First-principles data

LiGdCuI5 (I-4) by DFT-r2SCAN -> volume 36.3 Å³ per atom
full-Heusler Rh2MnGe by DFT-r2SCAN -> site magnetic moment (max.) 3.87 Bohr magnetons, spontaneous magnetization 1.06 T, abs((N_↑ − N_↓)/(N_↑ + N_↓)) at EF 83 %, energetic preference for ferromagnetism over the lowest-lying alternative ordering 19.6 meV per magnetic atom [observed: saturation moment per atom 1.07 μB (L2_1)]
VO (C2/m) by DFT-r2SCAN -> volume 9.8 Å³ per atom [observed: VO (Fm-3m): volume 8.57 Å³/atom (diffraction)]
MgBe3O4 (Pmn21) by DFT-r2SCAN -> magnetic moment 0.00 μ_B/atom
LaMn2As2 (I4/mmm) by DFT-PBE -> volume 19.6 Å³ per atom
La2ThGeSe3 (Cc) by r2SCAN+rVV10 -> mass per unit volume 7.41 g/cm³, energy above the convex hull of competing phases 58 meV/atom, crystal binding energy relative to isolated atoms 5.74 eV/atom
VMo3O6 (Pc), element: Mo by PBEsol+U+V (U and V by linear response) -> maximum atomic moment m_max within PBEsol+U+V 1.69 Bohr magnetons
RbCa(OH)3 (P1) by DFT-HSE06 -> calculated band gap 5.79 eV
Ga5O6 (C2/m) by DFT-r2SCAN -> ΔHf -1.80 eV/atom
LiTl2FeCl6 (P4/mbm), transition: Néel by r2SCAN linear response -> Curie-Weiss temperature from linear response -496 K, energy width of the spin-wave dispersion from a linear-response (LR) calculation 58 meV, spin-wave speed c from linear-response exchange parameters 29.9 km/s
Zr3NiC4 (Immm) by DFT-r2SCAN -> volume 11.6 Å³ per atom
bismuth chromite (Cc) by the learned potential PET-OMATPES, at its own relaxed structure and not DFT's -> MLIP-relaxed volume 12.56 Å³ per atom, MLFF-predicted E_form after MLFF relaxation -1.750 eV/atom, machine-learned force field energy above the hull of competing phases at MLFF-optimised geometries 140 meV/atom [observed: BiCrO3 (C2/c): volume 11.77 Å³/atom (50 K, diffraction)]